Compound & Space group & Case & Method & Remark & Result & observed \\
\hline
NbSeTe & P6̄m2 & - & r2SCAN & doubtful: it includes the strain energy of another functional's geometry & formation enthalpy -0.7 eV per atom & - \\
CsLiNb2O6 & P4/mmm & - & PBE & doubtful & average electron effective mass 0.40 m0 & - \\
MnFeNi₂ & Pmmm & -2% (100) biaxial strain & PBE & - & lattice parameter a 2.672 Å; b-axis lattice constant 3.363 Å; c 5.151 Å; D_calc 8.186 g/cc; avg. NN distance rNN 2.498 Å; shortest Mn nearest-neighbour distance 2.516 Å & - \\
ScGaO3 & C2/m & -2% uniaxial strain along [100] & PBE & - & calculated min. direct gap 3.590 eV & - \\
ordered PbS₀.₅Se₀.₅ & R3̄m & external pressure of 1 GPa & PBEsol & - & wavenumber of the lowest-lying optical phonon at the Brillouin zone centre (negative if imaginary) 56.66 cm-1 & - \\
CaF2-type PtAl₂ & - & (001) in-plane biaxial strain of +2%, no out-of-plane cell relaxation & PBEsol & without LO-TO splitting & maximum zone-center phonon frequency (no LO-TO splitting) 294 cm-1 & - \\
Mg₃Zr₂O₇ & Cmc2₁ & - & rigid-ion Morse (force field) & without LO-TO splitting & maximum zone-center phonon frequency (no LO-TO splitting) 867 cm-1 & - \\
NaNO2 & Imm2 & +1.6% uniaxial strain along [010] & PBEsol & - & mean atomic volume 13 Å3/atom & unstrained NaNO2 (Imm2): volume 13.92 Å³/atom (diffraction) \\
Ag₂PdPbO₄ & I4̄m2 & - & PBEsol & - & lattice parameter a 4.509 Å; D_calc 9.182 g/cc; avg. NN distance rNN 2.176 Å & - \\
1T-TiSe₂ & P3̄m1 & - & LDA (VWN) & - & density of states N(E) averaged over approximately EF ± 0.2 eV 0.332 states/eV per atom; mean magnitude of the group velocity on the Fermi surface 4.251 10⁵ m/s & - \\
Ca3AsI3 & Pm-3m & - & PBEsol & - & formation enthalpy -1.6 eV per atom & - \\
ordered Ta₀.₅Nb₀.₅N & P6̄ & - & PBE & - & lattice parameter a 5.236 Å; c 5.830 Å; D_calc 10.86 g/cc; avg. NN distance rNN 2.096 Å & - \\
Al₃PAs₂ & P3m1 & +0.5% (0001) biaxial strain & PBE+D3(BJ) & - & total energy per atom referenced to zero strain 0.587 meV atom⁻¹; average in-plane stress (tensile positive) 0.848 GPa & - \\
W₂MoGe₃Si₃ & I4mm & - & PET-MAD-S 1.6 (machine-learned potential) & - & stiffness matrix element C44 162.2 GPa; Poisson's ratio (Hill) 0.166; polycrystalline longitudinal sound velocity 6.278 km s⁻¹; transverse elastic wave velocity in the polycrystal 3.974 km s⁻¹; Debye temperature from elastic wave velocities 537.9 K & - \\
CoNi₃O₄ & Cmmm & uniaxial strain ε = +2% along [001] & AM05 & - & density of states N(E) averaged over approximately EF ± 0.2 eV 1.452 states/eV per atom; spin polarization ratio near the Fermi energy -52.61 %; max. atomic spin moment ms 2.472 μ_B & - \\
Rb2SnPbI6 & P4/mmm & - & PBEsol & - & bulk elastic modulus 18 GPa & - \\
AlNbAs₂Br₂ & - & freestanding sheet & PBE & doubtful & E_vac − E_CBM 4.8 eV & - \\
MnFeCo₃Ni₃ & P4̄m2 & - & PBEsol & - & mean atomic volume 11 Å3/atom & - \\
La₃Si₂N₃O₄ & Immm & - & PBE & - & average electron effective mass 0.48 m0 & - \\
PbBiScTe₄ & I4̄m2 & - & AM05 & doubtful: it includes the strain energy of another functional's geometry & formation enthalpy -0.5 eV per atom & - \\
ordered Hf₀.₅Ti₀.₅O₂ & I4̄m2 & external pressure of 20 GPa & PBE+U & without LO-TO splitting & maximum zone-center phonon frequency (no LO-TO splitting) 750 cm-1 & - \\
AsPN2Cl4 & Cm & +1.5% uniaxial strain along [010] & PBE+D3(BJ) & doubtful & mh* (harmonic average over directions) 3.310 m0 & - \\
ZrPtSi & Pnma & - & PBEsol & - & d_max from Si to its first coordination shell 2.826 Å & - \\
LaSc₂AlN₄ & I4̄m2 & in the InSc₂AlN₄ lattice & r2SCAN & - & avg. NN distance rNN 2.057 Å; mean distance between the lanthanum site and the 6 closest atoms 2.291 Å & - \\
AgNiPBr & R3m & - & r2SCAN & doubtful: it includes the strain energy of another functional's geometry & formation enthalpy -0.1 eV per atom & - \\
YAlN₂ & R3̄m & - & HSE06 & - & calculated band-gap energy 1.7 eV & - \\
wurtzite ZnSe & - & - & GW (G₀W₀@PBE) & - & calculated band-gap energy 2.4 eV & band gap 2.87 eV (single crystal, 15 K, optical transmission) \\
Cd₂HgZnS₄ & P3m1 & - & PBE & - & average electron effective mass 0.09 m0 & - \\
Cd₂MgSSe₂ & I4̄m2 & - & SevenNet-l3i5 (machine-learned potential) & - & formation enthalpy -0.8 eV per atom & - \\
Y2O3 & R-3c & - & PBEsol & - & calculated band-gap energy 4.4 eV & Y2O3 (Ia-3): optical gap 5.61 eV (polycrystal, Tauc analysis of the UV absorption edge) \\
In₅Sn & R32 & - & MACE-MPA-0 (machine-learned potential) & - & formation enthalpy 0.0 eV per atom & - \\
MgCoO₂ & P3m1 & - & rigid-ion Morse (force field) & not the ground state; without LO-TO splitting & maximum zone-center phonon frequency (no LO-TO splitting) 609 cm-1 & - \\